With r²SCAN+rVV10, we obtain for the (100) facet of NiIrSr2O6 [I4/m, no. 87] (film thickness 8.2 Å) a work function Φ of 5.06 eV.

With PBE0, we obtain for Zn3Se2Te [I-4m2, no. 119] a theoretical widest DOS gap near the Fermi level EF of 2.623 eV and a theoretical electronic gap between occupied and empty levels of 2.623 eV.

With r²SCAN, we obtain for a neutral C interstitial in KNbO3 [Amm2] (30-atom cell, from the pure elements) an energy of formation of 4.95 eV.

With PBEsol+D3(BJ), we obtain for the (11-20) facet of Cd2KCsSb2 [P-3m1, no. 164] (film thickness 9.6 Å) a theoretical VBM–CBM gap of 0.83 eV.

With PET-OMat-S (machine-learned potential), we obtain for MnSc3S4 [Pm-3m, no. 221] a formation energy from the elements of -1.54 eV/atom.

Calculations on Y2CoNiSn [Pm] with HSE06 yield a theoretical VBM–CBM gap of 0.00 eV.

With MACE-MPA-0 (machine-learned potential), we obtain for PtNi3Fe4 [I4/mmm, no. 139] a Hill-averaged shear modulus GH of 80.23 GPa, a Hill Young's modulus EH of 210.6 GPa, a highest phonon frequency at q = 0 for the cell used in the calculation of 278.1 1/cm, a ΔE_mix vs. P4/mmm FePt and P4/mmm FeNi of 6.389 meV/atom, a VRH Poisson's ratio of 0.313 and a polycrystalline longitudinal sound velocity of 5.383 km s⁻¹.

Calculations on BeO [P42/mnm, no. 136] with HSE06 yield a theoretical widest DOS gap near the Fermi level EF of 9.188 eV and a theoretical electronic gap between occupied and empty levels of 9.188 eV. Experimentally, BeO (P63mc) has a band gap of 10.4 eV.

With r²SCAN, we obtain for the C_i (q = 0) defect in Ag2AuCa4 [R-3m, no. 166] (28-atom simulation cell) a DOS within ~0.4 eV of EF of 0.596 states/eV per atom.

Calculations on GaNiPdTi [F-43m, no. 216] with MVS yield a DOS within ~0.2 eV of EF of 0.792 states/eV per atom and a mean Fermi velocity ⟨vF⟩ of 2.841 10⁵ m/s.

Calculations on the V_Ti (q = 0) defect in TaTi3C2 [R-3m, no. 166] (24-atom simulation cell) with r²SCAN yield an avg. 1NN radial relaxation around the defect (+ outward, − inward) of 0.041 Å and a maximum host-atom displacement Δr_max of 0.101 Å.

Calculations on cubic inverse perovskite Ca3GeO with r²SCAN yield a unit cell dimension a of 4.704 Å. In the lab, it shows a = 4.728 Å (diffraction).

Calculations on stannite HgCu2GeS4 with SCAN yield a median energy of optical transitions of 3.619 eV.

Calculations on RhCuNb10 [C2/m, no. 12] with r²SCAN+SOC yield a DOS within ~0.4 eV of EF of 0.928 states/eV per atom.

Calculations on Pt substituting for Sn in Sr2SnO4 [P42/ncm] (1 in 4) with SevenNet-l3i5 (machine-learned potential) yield a substitution energy of 3.67 eV.

Calculations on HfGeO4 [Cmmm, no. 65] with MACE-MPA-0 (machine-learned potential) yield a V/N of 11.2 Å3/atom. In the lab, HfGeO4 (I41/a) shows a volume of 10.34 Å³/atom (diffraction).

Calculations on the W_Mo defect in MoTiN2 [P63/mmc, no. 194] (1/8 substitution) with r²SCAN yield a substitution energy of 0.15 eV.

Calculations on the (11-20) facet of Ba2N [R-3m, no. 166] (film thickness 3.9 Å) with PBEsol yield a work function Φ of 1.81 eV.

Calculations on the (001) surface of Sc6Rh5Ge [Immm] (6.8 Å film) with PBEsol (remark: doubtful) yield a DOS within ~0.2 eV of EF of 0.471 states/eV per atom.

Calculations on the (001) facet of TiAl2SrO6 [C2/c, no. 15] (film thickness 8.3 Å) with HSE06 yield an ionization potential (IP) of 6.97 eV.

Calculations on the (110) surface of TaMo3 [Fm-3m] (11.2 Å film) with HSE06 (remark: doubtful: it includes the strain energy of another functional's geometry) yield a surface energy of 3.22 J/m2.

Calculations on CuPdCo8Ni [Cm] with r²SCAN yield an average distance d_avg from Pd to the 12 nearest atoms of 2.571 Å and an average distance d_avg from Cu to the 12 nearest atoms of 2.549 Å.

Calculations on the (001) facet of Pt2Co [I41/amd, no. 141] (film thickness 22.9 Å) with MACE-MPA-0 (machine-learned potential) yield a surface energy of 2.37 J/m2.

With LDA, we obtain for the Sn_Ga defect in Heusler Ga2IrLi (1/16 substitution) a DOS within ~0.4 eV of EF of 0.409 states/eV per atom.